molybdenum phosphide (space group P63/mmc, #194) | DFT-HSE06 | Debye temperature from elastic wave velocities: 647.9 K; vs expt.: MoP (hexagonal WC-type, P-6m2): Debye temperature = 573 K (single crystal, calorimetric, specific heat)
Au2 Ca1 Pb2 Sr1 (space group P-3m1, #164) | DFT-HSE06 (remark: doubtful: it includes the strain energy of another functional's geometry) | E_f: -0.60 eV per atom
Ta3Ni4 (space group I4/mmm) | DFT (LDA) | mean density of states in a window of roughly ±0.2 eV centred on EF: 0.520 states/eV per atom
Zn7HgSe7Te (space group P3m1) | DFT-r2SCAN | volume per atom: 24.3 Å3/atom
Cl6 Cs1 Hg1 In1 (space group P312, #149) | DFT-PBEsol | volume per atom: 33.6 Å3/atom
copper zinc tin sulfide (space group Fmm2, #42) | evGW0@r2SCAN | computed min. direct gap: 0.646 eV
zinc telluride (space group P63/mmc, #194), at 2 GPa | PET-OMAD-S (machine-learned potential) | volume per atom: 26.5 Å3/atom; vs expt.: ZnTe (F-43m) at ambient pressure: volume = 28.22 Å³/atom (diffraction)
Cd6 Co1 (space group R-3, #148) | DFT-HSE06 (remark: doubtful) | lowest zone-centre optic mode frequency (negative when imaginary): 60.84 1/cm